With GGA-PBEsol, we obtain for rock-salt ScN an atomic volume of 11.2 Å3/atom. Experimentally, it has a volume of 10.94 Å³/atom (diffraction).
With MACE-MPA-0 (machine-learned potential), we obtain for MgAlY6C2 (space group P4/mmm) (2 + 2 superlattice) an atomic volume of 23.8 Å3/atom.